Hf3 O8 Si1 in P2/m, no. 10, under 3 GPa pressure by DFT-PBE => calculated bandgap energy 3.0 eV
Al1 La2 Mn1 O6 in P4/mmm, no. 123, under 12 GPa pressure by DFT-PBE => cell volume per atom 11 Å^3/atom
Ga1 Mg2 O5 V1 in Cc, no. 9 by PBE+U => highest spin magnetic moment among all atomic sites 1.890 μB
Fe2 Pt1 Ru1 in P4/mmm, no. 123 by RPBE (remark: not the ground state) => DOS within ~0.2 eV of EF 1.545 states/eV per atom, spin polarization P close to the Fermi level -25.03 %, highest spin magnetic moment among all atomic sites 2.963 μB
Mo3 W1 in P2/m, no. 10, uniaxial strain ε = +1.2% along [001] by DFT-PBEsol => cell volume per atom 16 Å^3/atom
MnCoP in Pnma by DFT-PBEsol => lattice parameter a 5.773 Å, lattice constant b 3.413 Å, cell parameter along the c axis 6.596 Å, calculated density 7.402 g/cm3, average nearest-neighbor distance 2.230 Å [observed: a = 5.947, b = 3.504, c = 6.726 Å (diffraction, on the paper's own axes)]
La2Lu2Si3 in P-6m2, at 1.5 GPa by LAK => DOS within ~0.2 eV of EF 1.006 states/eV per atom
Lu1 O7 Sc1 Si2 in C2, no. 5, under 8 GPa pressure by DFT-r2SCAN => harmonic mean of the directional hole effective masses 2.750 m_0
orthorhombic zinc germanium nitride in Pna2_1, no. 33, (001) biaxial strain, ε = +1.2% by CHGNet 0.3.0+D3(BJ) (machine-learned potential) => total energy per atom referenced to zero strain 2.576 meV/atom, average in-plane stress (tensile positive) 3.021 GPa
Se3 Sn1 Te1 Zr1, nanosheet, -1.5% in-plane biaxial strain by PET-OMAD-S (machine-learned potential) (remark: without LO-TO splitting) => highest Γ-point phonon frequency 256 cm^-1
CsPbSnI5 in Fmmm by DFT-PBE => harmonic mean of the directional hole effective masses 1.875 m_0
Zr3GeO8 in Amm2 by DFT (LDA) => harmonic mean of the directional hole effective masses 1.476 m_0
La5Pb3 in P63/mcm, +1.2% biaxial strain in the (0001) plane by DFT-PBE => DOS within ~0.4 eV of EF 1.144 states/eV per atom, total energy per atom referenced to zero strain 3.156 meV/atom, average in-plane stress (tensile positive) 1.070 GPa
Ag1 Nb1 P2 in R-3m, no. 166 by PET-MAD-S 1.6 (machine-learned potential) (remark: doubtful: it relaxed to a cell whose proportions differ from the given one's by over 8%) => heat of formation -0.2 eV/atom
Ga1 N4 Sc3 in Cmmm, no. 65 by DFT-PBEsol => calculated direct gap Eg,dir 0.386 eV
Hg1 S1 Se1 Zn1 in Pmm2, no. 25, (001) biaxial strain, ε = +3% by DFT-r2SCAN => longest center-to-vertex distance in the Zn coordination polyhedron 2.477 Å, strain component in the direction normal to (001) -4.076 %